Simulation summary

PBEsol predicts that orthorhombic AlLiP3Ta [Ama2] has a crystallographic density D_x of 4.412 g/cm^3, a ⟨d_NN⟩ of 2.386 angstrom, a unit cell dimension a of 5.018 angstrom, a unit-cell edge length b of 7.119 angstrom, a c of 12.97 angstrom and a mean distance between the tantalum site and the 5 closest atoms of 2.456 angstrom.
HSE06@PBE predicts that tetragonal ordered Hf0.25Zr0.75O2 [P-4m2] (under uniaxial strain of -3% in the [110] direction, other dimensions fixed) has a calculated band gap of 6.16 eV.
RPBE predicts that orthorhombic ordered MnGa0.75Al0.25 [Pmmm] (using the Ti4Ga3Al cell parameters) has a density of states within about 0.2 eV of the Fermi energy of 0.799 states/eV per atom, a spin polarization near E_F of -27.49 % and a maximum local spin moment of 3.366 μ_B.
PET-OMat-S (machine-learned potential) gives LiNbO3-type NiO3Ti (ε_biax = +1% in the (0001) plane) an E_strained − E_unstrained of 2.170 meV per atom and a half-trace of the in-plane stress tensor (compression negative) of 3.246 GPa.
PET-OMat-S (machine-learned potential) predicts that monoclinic C4Ge4Si5Sn3 [Pm] (remark: without LO-TO splitting) has a highest-frequency Γ mode without LO–TO splitting of 814 cm-1.
PBEsol gives tetragonal CoLa2O4 [I4/mmm] (ε_biax = -2.4% in the (001) plane) a unit cell dimension a of 3.675 angstrom, a c of 12.94 angstrom, a crystallographic density D_x of 7.614 g/cm^3, a ⟨d_NN⟩ of 2.128 angstrom, a minimum first-shell coordination distance d_min of O of 1.838 angstrom and a longest O–X distance (X = first-shell neighbor) of 2.390 angstrom.
LDA predicts that trigonal ordered Mg0.5Zn0.5Se [P3m1] has a single-crystal elastic constant C13 of 40.15 GPa, a single-crystal elastic constant C33 of 104.8 GPa and a single-crystal elastic constant C44 of 15.86 GPa.
PBE+D4 gives a freestanding sheet of BrLi (+1.6% in-plane biaxial strain) an E_strained − E_unstrained of 1.780 meV per atom and a mean in-plane 2D stress (positive = tensile) of 0.491 N/m.
HSE06@PBE predicts that 1T-Se2Sn has a calculated band gap of 0.92 eV. In experiments on it, the band gap is 1.03 eV.
RPBE gives TiGeO4 [Pmn21] a CBM effective mass of 0.58 m_e.
LDA gives a freestanding sheet of MnPTe2Zr a magnetic moment per atom of 0.34 μ_B/atom.
PBEsol predicts that tetragonal Li2O6WZr [P4/m] has a crystallographic density D_x of 5.503 g/cm^3, a ⟨d_NN⟩ of 2.020 angstrom, a unit cell dimension a of 5.423 angstrom, a c of 3.950 angstrom and a mean distance between the zirconium site and the 6 closest atoms of 2.063 angstrom.
TPSS gives rhombohedral O3V2 [R-3m] (at 8 gigapascals) a density of states within about 0.2 eV of the Fermi energy of 0.326 states/eV per atom.
r2SCAN predicts that hexagonal CrGe3La [P6_3/mmc] (ε_[11-20] = +1.5%, uniaxial) has a magnetic moment per atom of 0.37 μ_B/atom. Measurements on unstrained CrGe3La (hexagonal, P63/mmc) find a saturation moment per atom of 0.25 μB.
PBEsol gives tetragonal As2Ru2Sr [I4/mmm] (ε_[100] = -2%, uniaxial) a mean atomic volume of 19.0 A^3/atom.
PBE predicts that a freestanding sheet of Bi2SeTe2 (uniaxial strain of +1% in the sheet plane, transverse to the shortest primitive vector) (remark: doubtful) has a CBM depth below vacuum of 4.96 eV.
PET-OMAD-S+D3(BJ) (machine-learned potential) predicts that monoclinic AlBiGa2N4 [Pm] has a VRH shear modulus G of 50.15 GPa and a Young's modulus (Voigt–Reuss–Hill average) of 135.6 GPa.
PBEsol gives orthorhombic MgSiN2 [Pna21] (+2% biaxial strain in the (010) plane) a longest Mg–X distance (X = first-shell neighbor) of 2.148 angstrom and a lattice strain perpendicular to the (010) planes of -1.614 %.
optB86b-vdW+U predicts that trigonal ordered Mg0.5Zn0.5O [P-3m1] (ε_[11-20] = +2.4%, uniaxial) has a mean atomic volume of 9.3 A^3/atom.
PBE+D3(BJ) gives hexagonal AlAs8B7 [P-6m2] a CBM effective mass of 0.38 m_e.
PET-OMat-S (machine-learned potential) gives orthorhombic HfNbO8TaV [Cmm2] (remark: without LO-TO splitting) a highest-frequency Γ mode without LO–TO splitting of 786 cm-1.
PBEsol predicts that hexagonal Mn3P2Pt3Sb [P-6] has a density of states within about 0.2 eV of the Fermi energy of 0.497 states/eV per atom, a spin polarization near E_F of 3.13 % and a maximum local spin moment of 3.589 μ_B.
PBEsol gives rhombohedral AlBi2CoO6 [R3] a CBM effective mass of 0.90 m_e.
PET-MAD-S 1.6 (machine-learned potential) predicts that trigonal GaInN3Sc [P3m1] (under uniaxial strain of +2.25% in the [1-100] direction, other dimensions fixed) has an E_strained − E_unstrained of 5.248 meV per atom and a uniaxial stress σ (positive in tension) of 5.336 GPa.